DFT results

| crystal | symmetry | system | method | remark | theoretical minimum direct band gap [eV] | measured |
|---|---|---|---|---|---|---|
| GeSi2O6 | C222 | +2% uniaxial strain along [001] | HSE06@PBE | - | 6.519 | - |
| PbSrHf2O6 | P4mm, No. 99 | - | HSE06 hybrid DFT | - | 4.787 | - |
| YLuSi2O7 | C2, No. 5 | -2.25% biaxial strain in the (001) plane, other dimensions held | PBE0@PBE | - | 7.731 | - |
| Ga6P4SbAs | Cm, No. 8 | - | mBJ | - | 1.676 | - |
| AsTaO4 | Cmmm, No. 65 | started as Cmmm | SCAN | - | 1.382 | - |
| MgPbZr2S6 | Pmm2, No. 25 | +1% biaxial strain in the (100) plane | HSE06@PBE | doubtful: the cells may differ in a second way, such as a distortion that only some of them made, so their differences needn't come from the stated change | 2.864 | - |
| TlO4Cl | F-43m, No. 216 | +2.25% biaxial strain in the (110) plane | GGA-PBE | - | 4.502 | - |
| strontium titanium trioxide (SrTiO3) | P63/mmc, No. 194 | - | revPBE | - | 1.757 | SrTiO3 (cubic perovskite, Pm-3m): smallest direct gap = 3.75 eV |
| ScNbP2Br2 | Pm, No. 6 | - | r2SCAN meta-GGA | - | 1.028 | - |
| ordered Cd0.5Hg0.5S0.5Se0.5 | P3m1, No. 156 | - | r2SCAN+rVV10 | - | 0.198 | - |
| GaAlO3 | R3c, No. 161 | +0.8% biaxial strain in the (0001) plane | GGA-PBE | - | 3.602 | GaAlO3 (alloy, R-3c): band gap = 6.45 eV (film, XPS energy-loss onset) |
| Sr4Cl5F3 | P-43m, No. 215 | - | HSE06@PBE | - | 6.495 | - |
| GeSe | - | sheet, +3% biaxial strain in its plane | MS2 | - | 1.255 | - |
| SnGeSi2O8 | Imm2 | - | WC | - | 2.347 | - |
| zinc-blende GeC | F-43m | +1% biaxial strain in the (001) plane | HSE06@PBE | - | 4.344 | - |
| Al3As2Sb | P3m1, No. 156 | - | PBE0@PBE | - | 1.721 | - |
| ScPS4 | I-4 | - | HSE03 | - | 2.534 | - |
| ordered Hf0.25Zr0.75O2 | P1, No. 1 | - | PBE0@PBE | - | 6.401 | - |
| Pb3CdTe4 | Imma, No. 74 | -2.4% biaxial strain in the (100) plane | B3LYP | - | 1.534 | - |
| Li2ZrTeO6 | R3, No. 146 | -1.6% biaxial strain in the (0001) plane | LDA+SOC | - | 3.590 | - |
| cubic perovskite silver metaniobate | - | on the lattice of NaNbO3 | GW (G₀W₀@LDA) | - | 2.939 | unstrained AgNbO3 (Pbcm): band gap = 2.8 eV (polycrystal, UV-vis absorption) |
| corundum-type gallium sesquioxide | - | +1.2% uniaxial strain along [0001] | GGA-PBE | - | 2.492 | unstrained Ga2O3 (α (corundum), R-3c): smallest direct gap = 5.3 eV |
| BaPbZrHfO6 | Pmm2, No. 25 | on the lattice of BaPbZrTiO6 | GGA-PBE | - | 3.812 | - |
| PbGeBr4 | C2/m | - | GLLB-SC | - | 4.263 | - |